Calculated properties

## cubic BiCrO₃ [Pm3̄m], on the lattice of TiBiO3
r²SCAN+rVV10 results
density of electronic states g(E) within roughly 0.2 eV on either side of the Fermi level: 0.068 states/eV per atom
spin polarization P close to the Fermi level: 85.84 %
largest atomic spin magnetic moment: 2.485 μ_B
measured: unstrained BiCrO3 (C2/c): ordered moment 2.55 μB (for Cr, by neutron diffraction)

## tetragonal Po₂SSeZn₄ [I4̄2m], +1% uniaxial strain along [110]
DFT-r2SCAN results
strain energy per atom: 0.520 meV/atom
uniaxial normal stress (compression negative): 0.689 GPa

## trigonal Ag₂Au₂Sn [P3m1]
PET-MAD-S 1.6 (machine-learned potential) results
average volume per atom: 21.0 Å³ per atom

## tetragonal MoSi₂Zr₂ [P4/mbm], +5.4% shear strain between [110] and [001]
vdW-DF-cx results
density of electronic states g(E) within roughly 0.2 eV on either side of the Fermi level: 0.378 states/eV per atom

## YAgSn [P63mc], +1.2% biaxial strain in the (0001) plane
DFT-r2SCAN results
average volume per atom: 24.2 Å³ per atom

## D8m Si₃W₅, at 6 GPa
optB86b-vdW results
calculated bandgap: 0.00 eV
measured: Si3W5 (I4/mcm) at ambient pressure: band gap 0 eV (a metal, no gap)

## monoclinic C₆H₁₆I₂N₂Pd [C2/c], at 3 GPa
r²SCAN-L results
remark: doubtful
hole conductivity effective mass (directional harmonic mean): 1.845 m_e

## Cs2TlAs [Amm2]
DFT-r2SCAN results
hole conductivity effective mass (directional harmonic mean): 2.365 m_e